Calculated properties

At the vdW-DF-cx level, tetragonal Al3CuP2Te2 (P-4m2) shows an atomic volume of 24 Å³ per atom. According to DFT-HSE06, orthorhombic Ag2SrSiTe4 (I222) has an atomic volume of 31 Å³ per atom. At the N12 level, cubic TiZr3N (Pm-3m) shows an atomic volume of 18 Å³ per atom. Measurements on C6H2Cl2O4 (P21/c) at ambient pressure find a volume of 12.31 Å³/atom (100 K, diffraction). According to PBEsol+D3(BJ), monoclinic C6H2Cl2O4 (P21/c) (under an applied pressure of 1.5 GPa) has an atomic volume of 11 Å³ per atom.